{"compound": "Ag3TeSe4", "space_group": "Cmmm", "method": "r²SCAN+rVV10", "magnetic moment per atom [μB/atom]": 0.0}
{"compound": "Co₄Mn₃Si", "space_group": "No. 139", "method": "r²SCAN, harmonic", "maximum phonon energy ħω_max (r²SCAN) [cm-1]": 357, "min. cell-doubling phonon freq. (r2SCAN, imaginary as negative) [cm-1]": 125, "ω_upper/ω_lower of the lowest phonon gap (r2SCAN, 1 if none)": 1, "r2SCAN harmonic volumetric specific heat at 298 K [MJ/(m³·K)]": 3.277}
{"compound": "NiTeO₄", "space_group": "No. 109", "system": "temperature: 300, mass of: Te, mass: 209.0", "method": "Boltzmann equation in r²SCAN+U, with Te's mass set to 209", "remark": "without scattering by spins", "κ_lat,b(300 K) from r²SCAN+U BTE calculations with the mass of one atomic species changed [W/(m·K)]": 15.86, "κ_ph ∥ c (300 K, phonon BTE, r2SCAN+U, mass of one atomic species changed) [W/(m·K)]": 17.96}
{"compound": "Mn2FeAl3", "space_group": "P4/mmm", "method": "r²SCAN", "mass per unit volume [g/cc]": 5.15, "E_compound − E_competing phases [meV/atom]": 17, "cohesive energy per atom [eV atom⁻¹]": 3.93, "density of states at the Fermi energy [per eV per atom]": 0.48}
{"compound": "TaSb2", "space_group": "C2/m", "method": "GGA-PBEsol", "line resistivity at 8 nm linewidth and 300 K (square cross-section) [uOhm cm]": 125.3}
{"compound": "Al₂Cu₂TeSe₃", "space_group": "No. 5", "method": "r²SCAN", "mass per unit volume [g/cc]": 4.93, "E_compound − E_competing phases [meV/atom]": 16, "cohesive energy per atom [eV atom⁻¹]": 3.76}
{"compound": "AuNa₂P", "space_group": "No. 63", "method": "r²SCAN", "modulus of rigidity (G) [GPa]": 17, "Young's modulus E [GPa]": 44}
{"compound": "WTiB", "space_group": "No. 63", "method": "r²SCAN", "mass per unit volume [g/cc]": 10.95, "E_compound − E_competing phases [meV/atom]": 7, "cohesive energy per atom [eV atom⁻¹]": 6.89, "density of states at the Fermi energy [per eV per atom]": 0.45}
{"compound": "Cu2AlBSe4", "space_group": "I-4", "method": "r²SCAN+rVV10", "mass per unit volume [g/cc]": 5.26, "E_compound − E_competing phases [meV/atom]": 31, "cohesive energy per atom [eV atom⁻¹]": 4.08}
{"compound": "CrB-type SrGe", "method": "r²SCAN", "mass per unit volume [g/cc]": 4.62, "E_compound − E_competing phases [meV/atom]": -47, "cohesive energy per atom [eV atom⁻¹]": 3.56, "density of states at the Fermi energy [per eV per atom]": 0.26}
{"compound": "SnZr₃O₈", "space_group": "No. 215", "method": "HSE", "magnetic moment per atom [μB/atom]": 0.0}
{"compound": "CuBa₂LiN₂", "space_group": "No. 136", "method": "r²SCAN+rVV10", "compression modulus [GPa]": 60}
{"compound": "La5Bi4Te", "space_group": "Immm", "method": "r²SCAN+rVV10", "mass per unit volume [g/cc]": 7.69, "E_compound − E_competing phases [meV/atom]": 3, "cohesive energy per atom [eV atom⁻¹]": 4.82, "density of states at the Fermi energy [per eV per atom]": 0.29}
{"compound": "Pa₂SrO₆", "space_group": "No. 164", "method": "HSE", "calculated band gap [eV]": 4.9}
{"compound": "Al₃Hf₅N(112̄0) surface", "space_group": "No. 193", "method": "r²SCAN", "surface energy [J m-2]": 2.1}
{"compound": "NbZr₃C₄", "space_group": "No. 166", "method": "r²SCAN, with independent particles", "365 nm k value of the film": 1.96, "film refractive index at 365 nm": 3.05}
{"compound": "Bi₄Sb₃Te", "space_group": "No. 6", "method": "r²SCAN", "ħω_p (r²SCAN) [eV]": 4.68, "r2SCAN resistivity of a square wire of width 8 nm at 300 K [uOhm cm]": 85.5, "phonon contribution to the resistivity at 77 K (Ziman formula, r2SCAN meta-GGA) [uOhm cm]": 22.76, "τ_Drude (300 K, r2SCAN) [fs]": 2.4, "temperature coefficient of resistivity (TCR) due to electron-phonon scattering at 300 K, calculated with r2SCAN [% per K]": 0.337, "resistivity anisotropy ρ_max/ρ_min (r2SCAN)": 2.06}
{"compound": "wurtzite MgTe", "system": "temperature: 300", "method": "Boltzmann equation in the hybrid HSE06", "average lattice thermal conductivity at 300 K from the Boltzmann transport equation (HSE06) [W/(m·K)]": 15.27, "smallest eigenvalue of κ_lat (HSE06, phonon BTE, T = 300 K) [W/(m·K)]": 14.26, "κ_L,max/κ_L,min at 300 K (HSE06, BTE)": 1.21, "phonon ⟨Γ/ω⟩ at 300 K (HSE06, BTE) [%]": 0.94, "relative coherence contribution to the lattice thermal conductivity at 300 K (BTE, HSE06) [%]": 0.21}
{"compound": "PbCdCa(202̄1) surface", "space_group": "No. 189", "method": "r²SCAN", "surface energy [J m-2]": 0.7}
{"compound": "AlCdAsS", "space_group": "No. 160", "method": "HSE", "calculated band gap [eV]": 2.1}
{"compound": "Zr₃HfO", "space_group": "No. 12", "method": "r²SCAN", "V/N [Å3/atom]": 19}
{"compound": "Ga₂ZnS₄", "space_group": "No. 111", "method": "DD-r²SCANH with spin-orbit coupling", "minimum direct energy gap less the fundamental gap with the dielectric-dependent hybrid DD-r²SCANH [eV]": 0.00}
{"compound": "Ir₅Fe₃", "space_group": "No. 65", "method": "r²SCAN", "E_form [eV atom⁻¹]": -0.1}
{"compound": "HgAg₂GeSe₂S₂", "space_group": "No. 5", "method": "r²SCAN", "mass per unit volume [g/cc]": 5.99, "E_compound − E_competing phases [meV/atom]": 12, "cohesive energy per atom [eV atom⁻¹]": 2.90}
{"compound": "BiTeI", "space_group": "No. 156", "method": "HSE", "calculated band gap [eV]": 1.7, "observed": "band gap = 0.36 eV (trigonal polar layered, optical spectroscopy)"}
{"compound": "Au₂BaGeSe₄", "space_group": "No. 20", "method": "r²SCAN+rVV10", "V/N [Å3/atom]": 27}
{"compound": "Ag₂S(010) surface", "space_group": "No. 63", "method": "r²SCAN+rVV10", "ionization energy [eV]": 6.1}
{"compound": "ThSmN₂", "space_group": "No. 166", "method": "GGA-PBEsol", "compression modulus [GPa]": 172}
{"compound": "CuPt-ordered AlGaAs₂", "method": "r²SCAN+rVV10", "mass per unit volume [g/cc]": 4.53, "E_compound − E_competing phases [meV/atom]": 4, "cohesive energy per atom [eV atom⁻¹]": 3.74}
{"compound": "GaFe₁₅Ge₄", "space_group": "No. 166", "method": "r²SCAN", "magnetic moment per atom [μB/atom]": 1.8}
{"compound": "Ag₂Pd₅Th", "space_group": "No. 139", "method": "r²SCAN", "V/N [Å3/atom]": 17}
{"compound": "Ru₂Bi₂O₇ pyrochlore", "method": "r²SCAN", "magnetic moment per atom [μB/atom]": 0.0}